First-principles data

BiCuP2S6 (#148) by DD-r2SCANH with spin-orbit coupling -> difference between the lowest direct and fundamental band gaps (E_dir − E_g) in DD-r2SCANH 0.33 eV
calciotantite (CaTa4O11) by an optimally tuned hybrid (PBE-based) -> optimally tuned short-range exact-exchange fraction 25.9 %, spread of the Wannier function used for tuning 1.11 Å²
Sc3CuGe3 (#12) by r2SCAN+rVV10 -> magnetization M 0.0 μ_B/atom
NbAsTe (#71) by r2SCAN -> density 7.65 g/cc, E_compound − E_competing phases 82 meV atom⁻¹, energy of cohesion 4.36 eV per atom, electronic DOS g(E_F) 0.48 per eV per atom
GaAlSb2 (#160) by HSEsol -> volume 28 Å³ per atom
orthorhombic magnesium germanium nitride, atoms: as cut, against: GaN by G0W0@r2SCAN -> theoretical G₀W₀ gap 4.63 eV [experiment: MgGeN2 (Pna21): band gap = 4.28 eV (film, optical transmittance)]
PtSnO4 (I41md), (110) surface by r2SCAN -> surface energy σ 1.8 J m⁻²
A-type lanthanum oxide(01-11) slab by r2SCAN -> surface energy σ 0.8 J m⁻²
RbNb3O6(TeO3)2 (#57) by r2SCAN -> volume 15 Å³ per atom
LiMgSbO4 (#74) by HSE06 -> enthalpy of formation -2.0 eV per atom
stannite Cu2CdSnSe4 (I-42m), face: (0 0 1) by r2SCAN -> area fraction of {001} facets in the Wulff shape 30 %
Ti7VSi8O28 (#5) by r2SCAN+U (remark: the magnetic order is undecided) -> magnetization M 0.0 μ_B/atom